{"formula": "SnBiSbTe4", "sg": "R3m", "case": "sheet, 1 layer", "xc": "rev-vdW-DF2", "VBM depth below vacuum [eV]": 5.18}
{"formula": "WVCN", "sg": "R3m", "xc": "DFT (PBEsol)", "density of electronic states g(E) within roughly 0.2 eV on either side of the Fermi level [states/eV per atom]": 0.447, "mean magnitude of the group velocity on the Fermi surface [10⁵ m/s]": 4.572}
{"formula": "CoAgLaGe2", "sg": "I-4m2", "xc": "DFT (PBEsol)", "density of electronic states g(E) within roughly 0.2 eV on either side of the Fermi level [states/eV per atom]": 0.743, "spin polarization ratio near the Fermi energy [%]": -48.13, "maximum local spin moment [μB]": 1.208}
{"formula": "Ag3CsS2", "sg": "C2/m", "xc": "PET-OMAD-S+D3(BJ) (machine-learned potential)", "volume per atom [Å3/atom]": 21.6, "experimental value": "volume 24.09 Å³/atom (diffraction)"}
{"formula": "BiLi2AsO6", "sg": "R3", "case": "Bi_i (q = 0) defect, 40 atoms/cell", "xc": "DFT (PBE)", "largest displacement magnitude among host-lattice atoms [angstrom]": 3.176}
{"formula": "FeMgB4", "sg": "P6/mmm", "case": "(11-20) surface plane, 4.5 Å thick film", "xc": "DFT (PBE)", "workfunction [eV]": 4.79}
{"formula": "layered alpha-lithium aluminum oxide", "case": "(11-20) surface plane, 4.2 Å thick film", "xc": "DFT (PBE)", "theoretical Eg (direct) [eV]": 2.503}
{"formula": "ZrTiO4", "sg": "Pmn21", "case": "(100) surface, 3.9 Å film", "xc": "PBE+U", "theoretical Eg (direct) [eV]": 4.258, "experimental value": "bulk ZrTiO4 (alloy, Pbcn): band gap 3.65 eV (diffuse reflectance at room temperature)"}